{"compound": "SrCoS2", "space_group": "P4/nmm", "method": "DFT (r2SCAN)", "remark": "doubtful: the cells may be in different spin or electronic states, so their differences needn't come from the stated change", "atomic volume [A^3/atom]": 19.4}
{"compound": "selenium dioxide (SeO2)", "space_group": "#26", "system": "-0.75% equibiaxial strain in (100)", "method": "HSE06+D3", "remark": "doubtful: two programs disagree under rev-vdW-DF2", "minimum first-shell distance around O [Å]": 1.618}
{"compound": "AlHf2N5TiW", "space_group": "#44", "method": "MACE-MPA-0 (machine-learned potential)", "atomic volume [A^3/atom]": 10.5}
{"compound": "beta-arsenic telluride", "system": "+2.25% equibiaxial strain in (0001)", "method": "rev-vdW-DF2", "atomic volume [A^3/atom]": 28.6, "experiment": "unstrained As2Te3 (C2/m): volume 28.35 Å³/atom (300 K, diffraction)"}
{"compound": "BaO6Sc2Sr2", "space_group": "#139", "method": "CAM-B3LYP+SOC", "calculated direct band gap [eV]": 6.452}
{"compound": "ordered In1.5Al0.5PBi", "space_group": "#1", "method": "SevenNet-0 (machine-learned potential)", "ΔHf [eV per atom]": -0.08}
{"compound": "BrCl5Cs2Ni", "space_group": "#107", "system": "+2.4% equibiaxial strain in (001)", "method": "hybrid DFT (HSE06)", "calculated Eg [eV]": 1.74}
{"compound": "Al4Co3", "space_group": "#139", "method": "SevenNet-l3i5 (machine-learned potential)", "polycrystalline shear modulus in the Voigt-Reuss-Hill approximation [GPa]": 43.54, "Young's modulus (Voigt–Reuss–Hill average) [GPa]": 120.4, "elastic stiffness c11 [GPa]": 186.7, "elastic stiffness c12 [GPa]": 181.7, "elastic stiffness c13 [GPa]": 136.6, "elastic stiffness c33 [GPa]": 259.9}
{"compound": "Al3Mo2", "space_group": "#139", "system": "+1.2% equibiaxial strain in (001)", "method": "DFT-PBEsol", "atomic volume [A^3/atom]": 15.3}
{"compound": "AgRu2Al3In", "space_group": "Amm2", "method": "DFT (r2SCAN)", "atomic volume [A^3/atom]": 15.5}
{"compound": "InSnZr", "space_group": "#63", "method": "PET-MAD-S 1.6 (machine-learned potential)", "atomic volume [A^3/atom]": 22.7}
{"compound": "RbIrF6", "space_group": "R-3m", "method": "LMBJ", "largest local spin magnetic moment μ_spin [μB]": 1.603}